DFT results

(311) cubic Na₂Te surface [Fm3̄m, #225], slab thickness = 8.7 Å
functional: HSE06@PBE
ionization potential (IP): 4.40 eV

cubic Al₄YLa₃O₁₂ [Im3̄m, #229]
functional: MACE-MPA-0+D3(BJ) (machine-learned potential)
E_f: -3.55 eV per atom

(100) orthorhombic PtHfGe₂ surface [Pmn2₁, #31], slab thickness = 7.6 Å
functional: LDA
remark: doubtful: it includes the strain energy of another functional's geometry
surface formation energy: 1.77 J m-2

rhombohedral Zn₄Hg₃MgS₈ [R3m, #160]
functional: PET-OMAD-S (machine-learned potential)
modulus of rigidity (Hill average): 22.91 GPa
aggregate Young's modulus Y (VRH): 61.52 GPa
elastic stiffness c11: 97.69 GPa
elastic stiffness c12: 46.20 GPa
elastic stiffness c13: 45.56 GPa
elastic stiffness c33: 119.1 GPa

orthorhombic Si₄C₃Ge [Pmm2, #25], Ga(Si) (next to 2 C), 1 of 16 replaced
functional: PBEsol
mean density of states in a window of roughly ±0.4 eV centred on EF: 0.072 states/eV per atom

(112̄0) L11 NiCu surface, slab thickness = 5.0 Å
functional: r2SCAN
remark: doubtful: it includes the strain energy of another functional's geometry
surface formation energy: 2.31 J m-2

hexagonal NiSe [P63/mmc], (10-10) surface, 15.8 Å film
functional: BLYP
work function φ: 4.91 eV

BeSnP2 [I-42d], (110) surface, 3.8 Å film
functional: BLYP
electron affinity: 4.13 eV

(100) orthorhombic HgZnMgTe₃ surface [Imm2, #44], slab thickness = 8.9 Å
functional: PBE
ionization potential (IP): 5.19 eV

trigonal NbTa₂C₃ [P3̄m1, #164]
functional: r²SCAN+SOC
mean density of states in a window of roughly ±0.4 eV centred on EF: 0.308 states/eV per atom

monoclinic GaIn₃Sb₃P [Pm, #6]
functional: WC
remark: doubtful: it includes the strain energy of another functional's geometry
E_f: -0.07 eV per atom

(100) MnP-type PtSi surface, slab thickness = 5.6 Å
functional: PBEsol
mean density of states in a window of roughly ±0.2 eV centred on EF: 0.536 states/eV per atom

(110) 3C-AlN surface, slab thickness = 4.6 Å
functional: r²SCAN+rVV10
remark: doubtful: it includes the strain energy of another functional's geometry
surface formation energy: 2.82 J m-2

(100) orthorhombic ordered Ge₀.₅Si₀.₅O₂ surface [Pmn2₁, #31], slab thickness = 8.3 Å
functional: PBE+D3(BJ)
electron affinity: 5.48 eV

orthorhombic ordered Sn₀.₅Ge₀.₅ [Pmma, #51]
functional: PET-OMAD-S (machine-learned potential)
E_f: 0.05 eV per atom

Y2TaNbO8 [C2], neutral Y vacancy (site 2 of 2), 24-atom cell
functional: TPSS
total spin moment per cell: 2.999 μB
max. atomic spin moment ms: 0.542 μB

Ni3Fe, (111) film, about 8 Å thick
functional: PBEsol
work function φ: 5.17 eV

TaMoS3Te [P3m1], neutral Ta vacancy, 24-atom cell, from the pure elements
functional: MACE-MPA-0 (machine-learned potential)
remark: doubtful: it includes the strain energy of another functional's geometry
defect formation enthalpy ΔHf: 5.22 eV

hexagonal ordered Si₀.₅Ge₀.₅ [P6₃/mmc, #194], neutral V(Ge), cell size N_atoms = 32
functional: LDA
calculated gap between the highest occupied and lowest unoccupied levels: 0.000 eV

ZnSiBi2 [R3m]
functional: PET-MAD-S 1.6 (machine-learned potential)
elastic stiffness c44: 19.11 GPa
Poisson's ratio (Voigt–Reuss–Hill average): 0.298
polycrystalline P-wave velocity: 3.163 km/s
polycrystalline transverse sound velocity: 1.696 km/s
Debye characteristic temperature from elastic data: 179.5 K

monoclinic Si₂GeN₄ [P2₁/m, #11]
functional: HSE06@PBE
calculated width of the largest electronic gap close to EF: 5.003 eV
calculated gap between the highest occupied and lowest unoccupied levels: 5.003 eV

hexagonal WSTe [P6₃mc, #186], two-dimensional (2D) nanosheet, layer count 3
functional: PBE+D3(BJ)
remark: doubtful
work function φ: 3.08 eV

HfNbC2 [P-6m2], (11-20) surface, 9.6 Å film
functional: SevenNet-l3i5 (machine-learned potential)
surface formation energy: 2.44 J m-2

rhombohedral Sn₂ZnMg₃Si₂O₁₂ [R3, #146]
functional: MACE-MPA-0+D3(BJ) (machine-learned potential)
elastic stiffness c44: 53.57 GPa
ω_max(Γ) of the simulation cell: 743.1 1/cm
Zn₂SnSiO₆–Mg₂SnSiO₆ mixing energy (R3 endmembers as reference): -1.807 meV per atom
Poisson's ratio (Voigt–Reuss–Hill average): 0.296
polycrystalline P-wave velocity: 7.205 km/s
polycrystalline transverse sound velocity: 3.878 km/s

rhombohedral AgZr [R3̄m, #166], Hf(Zr), 1 of 16 replaced
functional: r2SCAN
mean density of states in a window of roughly ±0.4 eV centred on EF: 0.915 states/eV per atom

mitrofanovite Pt3Te4 [R-3m], P substituting for Te (site 2 of 2), 1 in 16
functional: PBE+D3(BJ)
mean density of states in a window of roughly ±0.4 eV centred on EF: 0.363 states/eV per atom

(112̄0) rhombohedral Al₂Ga₂PdGe surface [R3m, #160], slab thickness = 8.6 Å
functional: LDA
work function φ: 4.67 eV

orthorhombic In₃Sc₂Y₂N₇ [Imm2, #44], C(N) (site 1 of 7), 14.3% C-doped
functional: r²SCAN+rVV10
remark: doubtful: the moment doesn't fit the electron count, so bands are partly filled on this k-mesh
total spin moment per cell: 0.732 μB
max. atomic spin moment ms: 0.373 μB

tetragonal WO₃ [P4/mmm, #123], neutral V(W), +2% biaxial strain in the (001) plane, 32-atom supercell
functional: PBEsol
calculated gap between the highest occupied and lowest unoccupied levels: 0.000 eV

BaSr4O5 [Immm]
functional: MACE-MPA-0+D3(BJ) (machine-learned potential)
cell volume per atom: 17.9 Å³ per atom

tetragonal ZrBaO₃ [I4/mcm, #140]
functional: r²SCAN+rVV10
cell volume per atom: 14.8 Å³ per atom
expt.: ZrBaO3 (Pm-3m): volume 14.73 Å³/atom (diffraction)

(100) tetragonal ZnNaSb surface [P4/nmm, #129], slab thickness = 8.8 Å
functional: PBEsol
electron affinity: 3.23 eV